Compound & Symmetry & System & observed & Method & Cell volume per atom [Å3/atom] \\
\hline
CaCdF4 & P4/nmm & - & - & PET-MAD-S 1.6+D3(BJ) (machine-learned potential) & 13.6 \\
Mg6CdZnSe8 & Cmmm & +1% biaxial strain in the (100) plane & - & LDA & 20.0 \\
Ti3CN2 & #71 & -0.8% biaxial strain in the (001) plane & - & PBE & 9.7 \\
ScGa2AlO6 & #8 & - & - & PBE & 11.2 \\
Ti6Co3Al7 & #25 & at 15 GPa & - & EAM (force field) & 14.3 \\
Li4ZrS3O & #36 & - & - & PBE & 17.7 \\
AlCu & Pm-3m & started as CsCl type & AlCu (C2/m): volume 14.03 Å³/atom (diffraction) & SevenNet-0 (machine-learned potential) & 13.3 \\
L12 titanium trialuminide & - & - & - & r²SCAN & 15.5 \\
MgCu2 & #227 & - & volume 14.42 Å³/atom (diffraction) & PBEsol & 13.9 \\
rock-salt sodium fluoride & #225 & -1% uniaxial strain along [110] & unstrained NaF (Fm-3m): volume 12.44 Å³/atom (303 K, diffraction) & MACE-MPA-0 (machine-learned potential) & 13.2 \\
3R-lithium titanium disulfide & - & - & LiTiS2 (P-3m1): volume 16.03 Å³/atom (diffraction) & MACE-MPA-0 (machine-learned potential) & 16.2 \\
ZrWC2 & Pmm2 & -2% uniaxial strain along [001] & - & LDA & 11.4 \\
HfZrO4 & P-4m2 & -1% biaxial strain in the (001) plane & - & PET-OMat-S (machine-learned potential) & 11.2 \\
Nb2AsP & Imm2 & -1.5% biaxial strain in the (001) plane & - & PET-OMat-S (machine-learned potential) & 16.8 \\
PtCoB2 & #119 & - & - & PBE & 9.4 \\
Al2NiAg & #160 & - & - & PBEsol & 14.5 \\
yttrium orthoaluminate (YAlO3) & #155 & - & YAlO3 (P63/mmc): volume 12.34 Å³/atom (diffraction) & vdW-DF-cx & 11.5 \\
ScGaN2 & #123 & +0.5% biaxial strain in the (100) plane & - & PBE & 10.9 \\
ZrTi2NbSi8 & #6 & -2% uniaxial strain along [100] & - & PET-OMAD-S (machine-learned potential) & 14.6 \\
Nb2CSi & #166 & - & - & PET-MAD-S 1.6 (machine-learned potential) & 14.1 \\
ZrCoP & #189 & - & - & PBE & 14.1 \\
Cs2Sn2Cl3Br3 & #25 & - & - & r²SCAN & 37.7 \\
eta-AuSn4 & Ccce & - & AuSn4 (Aea2): volume 24.84 Å³/atom (diffraction) & MACE-MPA-0 (machine-learned potential) & 26.2 \\
CuZnSn2O6 & R3 & - & - & PBE & 11.9 \\
t-platinum dibismuthide & - & -1.2% biaxial strain in the (0001) plane & unstrained PtBi2 (Pa-3): volume 25.08 Å³/atom (diffraction) & PET-MAD-S 1.6 (machine-learned potential) & 26.3 \\
MoNbN2 & #123 & - & - & rev-vdW-DF2 & 10.5 \\
Cd2SSe & #123 & at 6 GPa & - & PBE & 20.6 \\
CoNiSi4 & #12 & -0.75% biaxial strain in the (001) plane & - & SevenNet-l3i5 (machine-learned potential) & 12.9 \\
NbAl5 & #167 & - & - & PBE & 16.4 \\
sulphur (S) & #152 & - & S (Fddd): volume 25.76 Å³/atom (298 K, diffraction) & r2SCAN+D4 & 25.2 \\
HgFe2As4O14 & #2 & - & - & PBE+U & 14.2 \\
Pb3ZrTi2O9 & Pmm2 & +0.8% biaxial strain in the (001) plane & - & PET-OMat-S (machine-learned potential) & 14.2 \\